1. orthorhombic FePd₂Se₂ in Ibam, -2.4% [010] uniaxial strain: PBEsol+DMFT theoretical bandgap energy 0.00 eV
2. tetragonal Hf₂TiRu in P4/mmm, +1.5% biaxial strain parallel to (001): TPSS theoretical bandgap energy 0.00 eV
3. monoclinic Ca₃Cd₄In₂ in C2/m, keeping the Ca₃Ag₄In₂ lattice: vdW-DF theoretical bandgap energy 0.00 eV
4. monoclinic NaLiLuSbS₄ in P2/m: HSE06 theoretical bandgap energy 2.10 eV
5. B2 PdAl, -0.5% [111] uniaxial strain: HSE06 theoretical bandgap energy 0.00 eV
6. cubic Ge₃Cl₈ in F4̄3c, under an applied pressure of 4 GPa: evGW0@r2SCAN theoretical bandgap energy 6.64 eV
7. orthorhombic Ni₄AgGa in Cmmm: r2SCAN+rVV10 theoretical bandgap energy 0.00 eV
8. orthorhombic SiF₄ in Fdd2: r2SCAN+D3(BJ) theoretical bandgap energy 8.74 eV
9. Au3Cd2AsO6 in C2/m: HSE06 theoretical bandgap energy 0.81 eV
10. rhombohedral MnO in R3̄m, -2.4% biaxial strain parallel to (0001): PBEsol theoretical bandgap energy 0.98 eV [expt.: unstrained MnO (Fm-3m): band gap = 4.13 eV (powder, UV-vis spectroscopy)]
11. tetragonal Ba₂CuInO₃S in P4/nmm: r2SCAN theoretical bandgap energy 0.89 eV
12. Ag5Au7Sb4O16 in P2: r2SCAN theoretical bandgap energy 0.00 eV
13. orthorhombic Hg₄ZnSe₄Te in Imm2, +2% biaxial strain parallel to (001): HSEsol theoretical bandgap energy 0.00 eV
14. triclinic SnPbCd₂Br₄I₄ in P1̄, +2.25% biaxial strain parallel to (100): HSE06 theoretical bandgap energy 2.87 eV
15. Sr2CuFeO3Se in P4/nmm: r2SCAN theoretical bandgap energy 0.00 eV
16. chalcopyrite CdSnP₂, +3% biaxial strain parallel to (001): HSEsol theoretical bandgap energy 0.84 eV [expt.: unstrained CdSnP2 (I-42d): band gap = 1.17 eV]